Calculated properties

1. tetragonal YOCl [P4/nmm]: GGA-PBE crystal density 4.516 g/cc, average distance from each atom to its closest neighbor 2.531 Å, a-axis lattice constant 3.909 Å, unit-cell parameter c 6.755 Å, mean distance between the yttrium site and the 4 closest atoms 2.251 Å [experiment: a = 3.895, c = 6.584 Å (powder X-ray diffraction)]
2. VSi₂ [I4/mmm]: GGA-PBEsol crystal density 4.743 g/cc, average distance from each atom to its closest neighbor 2.542 Å, a-axis lattice constant 3.110 Å, unit-cell parameter c 7.753 Å, mean distance between the vanadium site and the 10 closest atoms 2.554 Å [experiment: VSi2 (C40, P6222): density = 4.71 g/cm³ (calculated from X-ray cell)]
3. Sr₂TiNbO₆ [P4/mmm]: GGA-PBE crystal density 5.322 g/cc, average distance from each atom to its closest neighbor 2.148 Å, a-axis lattice constant 4.005 Å, unit-cell parameter c 8.015 Å, mean distance between the titanium site and the 6 closest atoms 2.000 Å
4. Ba₂ZrRuO₆ [P4/mmm]: r²SCAN crystal density 6.706 g/cc, average distance from each atom to its closest neighbor 2.199 Å, a-axis lattice constant 4.119 Å, unit-cell parameter c 8.216 Å, mean distance between the barium site and the 12 closest atoms 2.910 Å
5. AlGa₃P₄ [Cm]: DFT-LDA crystal density 3.779 g/cc, average distance from each atom to its closest neighbor 2.338 Å, a-axis lattice constant 14.20 Å, lattice constant b 3.814 Å, unit-cell parameter c 6.601 Å, interaxial angle β in the conventional cell 117.7 deg
6. CaHgAs [P6₃/mmc]: GGA-PBEsol crystal density 7.431 g/cc, average distance from each atom to its closest neighbor 2.938 Å, a-axis lattice constant 4.789 Å, unit-cell parameter c 7.102 Å, mean distance between the mercury site and the 3 closest atoms 2.765 Å
7. Ta₆AlSiC₄ [P6̄m2]: GGA-PBE crystal density 12.48 g/cc, average distance from each atom to its closest neighbor 2.297 Å, a-axis lattice constant 3.123 Å, unit-cell parameter c 18.73 Å, mean first-shell distance ⟨R⟩ for the Ta site 2.213 Å
8. Cu₅Co₃ [P6̄m2]: GGA-PBE crystal density 8.140 g/cc, average distance from each atom to its closest neighbor 2.320 Å, a-axis lattice constant 4.047 Å, unit-cell parameter c 7.113 Å, mean first-shell distance ⟨R⟩ for the Co site 2.534 Å
9. NaSrIn₃P₄ [P4̄3m], +3% (001) biaxial strain: r²SCAN crystal density 3.751 g/cc, average distance from each atom to its closest neighbor 2.681 Å, shortest center-to-vertex distance in the Na coordination polyhedron 2.622 Å, maximum first-shell Na–neighbour separation r_max 2.622 Å, strain along the (001) plane normal -3.047 %
10. AlSe [C2/m]: r²SCAN+D3(BJ) crystal density 3.358 g/cc, average distance from each atom to its closest neighbor 2.449 Å, a-axis lattice constant 10.13 Å, lattice constant b 3.752 Å, unit-cell parameter c 5.730 Å, interaxial angle β in the conventional cell 105.8 deg
11. GaSb-I, +3% uniaxial deformation along [001]: GGA-PBEsol crystal density 5.503 g/cc, average distance from each atom to its closest neighbor 2.658 Å, shortest center-to-vertex distance in the Sb coordination polyhedron 2.658 Å, maximum first-shell Sb–neighbour separation r_max 2.658 Å, ⟨ε⊥⟩ -0.859 % [experiment: unstrained GaSb (zincblende, F-43m): density = 5.6 g/cm³ (300 K)]
12. As₃SbSeTe₅ [Cm]: GGA-PBE crystal density 5.877 g/cc, average distance from each atom to its closest neighbor 2.832 Å, a-axis lattice constant 20.66 Å, lattice constant b 4.110 Å, unit-cell parameter c 7.120 Å, interaxial angle β in the conventional cell 96.13 deg
13. Hf₂ZrTiS₈ [I4̄2m]: GGA-PBEsol crystal density 5.305 g/cc, average distance from each atom to its closest neighbor 2.421 Å, a-axis lattice constant 6.091 Å, unit-cell parameter c 12.70 Å, mean first-shell distance ⟨R⟩ for the S site 2.480 Å
14. MnAuCoNi₅ [Pmmm]: GGA-PBEsol crystal density 10.95 g/cc, average distance from each atom to its closest neighbor 2.481 Å, a-axis lattice constant 3.550 Å, lattice constant b 5.053 Å, unit-cell parameter c 5.107 Å, mean distance between the gold site and the 12 closest atoms 2.559 Å
15. Ta4GeC3 [P-43m]: DFT-LDA crystal density 11.09 g/cc, average distance from each atom to its closest neighbor 2.128 Å, a-axis lattice constant 4.995 Å, mean distance between the tantalum site and the 4 closest atoms 2.182 Å
16. SrAl₂SnO₆ [I4̄2m]: r²SCAN crystal density 5.730 g/cc, average distance from each atom to its closest neighbor 1.981 Å, a-axis lattice constant 5.282 Å, unit-cell parameter c 7.402 Å, mean distance between the tin site and the 4 closest atoms 2.099 Å
17. B1 SiC: GGA-PBE crystal density 3.995 g/cc, average distance from each atom to its closest neighbor 2.027 Å, a-axis lattice constant 4.055 Å, smallest separation between any silicon atom and another atom 2.027 Å [experiment: SiC (phase not stated): density = 3180 kg/m³]
18. Au₂In [P6₃/mmc]: r²SCAN crystal density 14.72 g/cc, average distance from each atom to its closest neighbor 2.806 Å, a-axis lattice constant 4.801 Å, unit-cell parameter c 5.751 Å, mean first-shell distance ⟨R⟩ for the Au site 3.041 Å
19. CoTaSe₂Te₂ [P6̄m2]: rVV10 crystal density 7.680 g/cc, average distance from each atom to its closest neighbor 2.614 Å, a-axis lattice constant 3.573 Å, unit-cell parameter c 12.77 Å, mean distance between the cobalt site and the 6 closest atoms 2.578 Å
20. Sc₂Ge₂S₅ [P3̄m1]: rev-vdW-DF2 crystal density 3.533 g/cc, average distance from each atom to its closest neighbor 2.596 Å, a-axis lattice constant 3.761 Å, unit-cell parameter c 15.18 Å, mean first-shell distance ⟨R⟩ for the S site 2.654 Å
21. HgCu2 [P-3m1]: GGA-PBE crystal density 11.38 g/cc, average distance from each atom to its closest neighbor 2.610 Å, a-axis lattice constant 2.948 Å, unit-cell parameter c 6.356 Å, mean distance between the mercury site and the 12 closest atoms 2.890 Å
22. Pb₅Si₂C₃ [Cm]: GGA-PBEsol crystal density 8.779 g/cc, average distance from each atom to its closest neighbor 2.216 Å, a-axis lattice constant 26.73 Å, lattice constant b 2.896 Å, unit-cell parameter c 5.575 Å, interaxial angle β in the conventional cell 98.56 deg
23. Mg2PbSnS4 [Cmmm]: r²SCAN crystal density 4.718 g/cc, average distance from each atom to its closest neighbor 2.787 Å, a-axis lattice constant 7.945 Å, lattice constant b 11.22 Å, unit-cell parameter c 3.971 Å, mean distance between the magnesium site and the 6 closest atoms 2.807 Å
24. rock-salt HfC, +0.5% uniaxial deformation along [001]: GGA-PBEsol crystal density 12.82 g/cc, average distance from each atom to its closest neighbor 2.306 Å, shortest center-to-vertex distance in the Hf coordination polyhedron 2.306 Å, maximum first-shell Hf–neighbour separation r_max 2.320 Å, ⟨ε⊥⟩ -0.081 % [experiment: unstrained HfC (NaCl type, Fm-3m): density = 12.52 g/cm³ (X-ray)]
25. In₄ISe₂S [Cm]: GGA-PBE crystal density 5.009 g/cc, average distance from each atom to its closest neighbor 2.782 Å, a-axis lattice constant 11.93 Å, lattice constant b 7.036 Å, unit-cell parameter c 8.463 Å, interaxial angle β in the conventional cell 133.6 deg
26. RuBi₂FeO₆ [C2/m]: GGA-PBEsol crystal density 9.194 g/cc, average distance from each atom to its closest neighbor 2.012 Å, a-axis lattice constant 5.698 Å, lattice constant b 5.325 Å, unit-cell parameter c 7.988 Å, interaxial angle β in the conventional cell 90.76 deg
27. CdCuCo₄O₈ [F4̄3m]: GGA-PBE crystal density 6.275 g/cc, average distance from each atom to its closest neighbor 1.947 Å, a-axis lattice constant 8.298 Å, mean distance between the copper site and the 4 closest atoms 2.028 Å
28. Hf₃Nb₂Cr₃N₈ [Pm]: GGA-PBEsol crystal density 10.15 g/cc, average distance from each atom to its closest neighbor 2.114 Å, a-axis lattice constant 5.439 Å, lattice constant b 3.093 Å, unit-cell parameter c 9.799 Å, interaxial angle β in the conventional cell 100.9 deg
29. In₂PAs [P4̄m2]: DFT-LDA crystal density 5.335 g/cc, average distance from each atom to its closest neighbor 2.556 Å, a-axis lattice constant 4.196 Å, unit-cell parameter c 5.933 Å, mean distance between the indium site and the 4 closest atoms 2.570 Å
30. rock-salt CdO: GGA-PBEsol crystal density 8.200 g/cc, average distance from each atom to its closest neighbor 2.351 Å, a-axis lattice constant 4.703 Å, mean distance between the cadmium site and the 6 closest atoms 2.351 Å [experiment: density = 8.15 g/cm³ (293 K, crystalline), a = 4.695 Å (cubic)]
31. YFe2B2 [I4/mmm]: GGA-PBE crystal density 6.011 g/cc, average distance from each atom to its closest neighbor 2.190 Å, a-axis lattice constant 3.609 Å, unit-cell parameter c 9.426 Å, mean distance between the yttrium site and the 16 closest atoms 2.964 Å [experiment: a = 3.546, c = 9.555 Å (CeAl2Ga2 type)]
32. Mg4SnN4 [P-43m]: GGA-PBE crystal density 3.738 g/cc, average distance from each atom to its closest neighbor 2.099 Å, a-axis lattice constant 4.943 Å, mean distance between the tin site and the 4 closest atoms 2.216 Å